Simulation summary

Cd2MgO6Zn3 (P31m, No. 157) by HSE06+D4 => theoretical band gap 2.19 eV
baddeleyite-type HfO2(010) surface, 5.2 Å thick layer by HSE06@PBE => theoretical band gap 3.44 eV; vs lab value: bulk HfO2 (monoclinic, P21/c): band gap = 5.54 eV (single crystal, optical measurement quoted from earlier work)
C2HfSi(11-20) surface (P3m1, No. 156), 5.0 Å thick layer by GGA-PBEsol => theoretical band gap 0.44 eV
AsB3BiSb(11-20) surface (P3m1, No. 156), 7.3 Å thick layer by HSE => theoretical band gap 0.88 eV
I2NbO (C2, No. 5) by HSE06@PBE => theoretical band gap 1.64 eV; vs lab value: I2NbO (C2): optical gap = 1.74 eV (nanostructure, 100 nm, optical absorption)
Si-XII(10-11) surface, 19.6 Å slab, dangling bonds saturated with H by HSEsol => theoretical band gap 0.38 eV; vs lab value: bulk Si (cubic, Fd-3m): band gap = 1.12 eV (298 K)
ordered Na0.5Li0.5Cl(11-20) surface (R-3m, No. 166), 5.6 Å thick layer by PBE+D3(BJ) => theoretical band gap 4.28 eV
TiSi (Cmmm), (010) surface, 10.2 Å film by LDA => theoretical band gap 0.00 eV; vs lab value: bulk TiSi (Pnma): band gap = 0 eV (metallic, no gap)
zinc-blende GaP (F-43m), (110) surface, 5.8 Å film by RPBE => theoretical band gap 0.68 eV; vs lab value: GaP (F-43m): band gap = 2.25 eV (p-type)
Pb2Sn2I3Br5, sheet by HSEsol (remark: doubtful: the cells may differ in a second way, such as a distortion that only some of them made, so their differences needn't come from the stated change) => theoretical band gap 2.89 eV
cubic CdTe(110) surface, 14.0 Å thick layer by HSE06@PBE => theoretical band gap 1.77 eV; vs lab value: bulk CdTe (F-43m): band gap = 1.44 eV
AsB (P63/mmc, No. 194), two-dimensional structure, 3L by LDA (remark: doubtful: the gap is so narrow that the bands may be crossed or inverted) => theoretical band gap 0.04 eV; vs lab value: bulk AsB (zincblende, F-43m): band gap = 1.82 eV
NaCl-type InTe(001) surface, 15.7 Å thick layer by LDA => theoretical band gap 0.00 eV; vs lab value: bulk InTe (I4/mcm): band gap = 0.22 eV (polycrystal, optical absorption)
zinc-blende GaSb(110) surface (F-43m, No. 216), 4.3 Å thick layer by HSE06@PBE => theoretical band gap 1.46 eV; vs lab value: bulk GaSb (sphalerite, F-43m): band gap = 0.68 eV (298 K)
P-AuBr, two-dimensional structure, 2L by LDA => theoretical band gap 1.63 eV
AgBr2K(10-10) surface (P-3m1, No. 164), 3.7 Å thick layer by PBE+D3 => theoretical band gap 2.33 eV
rock-salt CaO(001) surface, 19.4 Å thick layer by LDA => theoretical band gap 3.32 eV; vs lab value: bulk CaO (rocksalt, Fm-3m): band gap = 6.9 eV
S8TaW3 (Cm, No. 8), two-dimensional structure, 1L nanosheet by LDA => theoretical band gap 0.00 eV
ordered Ge0.5Si0.5O2(100) surface (P-421m, No. 113), 6.5 Å thick layer by GGA-PBEsol => theoretical band gap 3.07 eV
Ga2AlN3 (Immm), (010) surface, 4.2 Å film by LDA => theoretical band gap 1.37 eV; vs lab value: Ga2AlN3 (alloy, P63mc): band gap = 4.09 eV (film, photoluminescence peak)
HfS4Sn(110) surface (Imma, No. 74), 7.7 Å thick layer by HSE06@PBE => theoretical band gap 1.81 eV
FeAl (Pm-3m), (110) surface, 10.2 Å film by optB86b-vdW => theoretical band gap 0.00 eV; vs lab value: bulk FeAl (Pm-3m): band gap = 0 eV (metallic, no gap)
wurtzite MgO by GGA-PBE => theoretical band gap 3.41 eV; vs lab value: MgO (rock salt, Fm-3m): band gap = 7.83 eV
Al2Ga3InSb6 (Cm, No. 8) by HSE03 => theoretical band gap 0.58 eV
ordered Hf0.5Zr0.5O2(100) surface (Pmmn, No. 59), 5.4 Å thick layer by HSE06@PBE => theoretical band gap 4.34 eV
CaLiP (P-62m, No. 189) by HSE06@PBE => theoretical band gap 2.32 eV
AuNaSe(11-20) surface (P63/mmc, No. 194), 8.8 Å thick layer by r²SCAN+D3(BJ) => theoretical band gap 2.31 eV
PbHgTe2 (R3m), sheet, 3 layers by PBE+D3(BJ) => theoretical band gap 0.19 eV
marcasite P2Ru(100) surface, 7.7 Å thick layer by HSE (remark: doubtful: the step to a band edge, which was taken from another method's bands, may not hold here) => theoretical band gap 0.00 eV; vs lab value: bulk P2Ru (Pnnm): optical gap = 0.8 eV (single crystal, 298 K, contains 0.85 wt% Sn from flux, optical absorption edge)
BiSSbTe2(010) surface (Cm, No. 8), 8.4 Å thick layer by GGA-PBEsol => theoretical band gap 0.50 eV
CdHg2NiPb2(11-20) surface (R-3m, No. 166), 9.3 Å thick layer by GGA-PBEsol => theoretical band gap 0.00 eV
HfS3SeZr (Pm, No. 6) by GLLB-SC => theoretical band gap 1.43 eV